Simulation summary

compound, symmetry, case, experiment, theory, remark, ω_max(Γ) [cm⁻¹]
W-Mo-Ru compound WMoRu₆, P6̄m2, -, -, PET-OMAD-S (machine-learned potential), without LO-TO splitting, 255
lithium scandium sulfide (LiScS₂), R3̄m, biaxially strained by -2% in the (0001) plane, -, GGA-PBEsol, without LO-TO splitting, 379
L12 TaCo₃, -, -, -, GGA-PBEsol, without LO-TO splitting, 270
GeSi₃O₈, Immm, biaxially strained by +1.5% in the (010) plane, -, PET-OMat-S (machine-learned potential), without LO-TO splitting, 847
SiGe, P3m1, biaxially strained by +1.5% in the (0001) plane, "Si0.5Ge0.5 (diamond-type random alloy, Fd-3m): highest zone-centre phonon = 490 cm⁻¹ (film, 300 K, Raman scattering)", PET-OMAD-S (machine-learned potential), without LO-TO splitting, 457
potassium cadmium phosphide (K₄CdP₂), R3̄m, uniaxially strained by +1% along [0001], "unstrained K4CdP2 (R-3m): highest zone-centre phonon = 355 cm⁻¹ (powder, far-infrared absorption)", DFT-LDA, without LO-TO splitting, 350
NiRu3Si8, Pm-3m, -, -, PET-OMat-S (machine-learned potential), without LO-TO splitting, 364
magnesium zinc oxide (Mg₂ZnO₃), P3̄m1, "uniaxial ε_[0001] = +2%, ε_⊥ = 0", -, rigid-ion Morse (force field), without LO-TO splitting, 693
rock-salt VC, -, biaxially strained by -1% in the (001) plane, -, GFN1-xTB (tight binding), without LO-TO splitting, 459
SrCuN, P63/mmc, -, -, GGA-PBEsol, without LO-TO splitting, 277
B2 AuZn, -, -, -, GGA-PBEsol, without LO-TO splitting, 146
TiCoAl, P3m1, -, -, EAM (force field), doubtful: it relaxed to a cell whose proportions differ from the given one's by over 8%; without LO-TO splitting, 276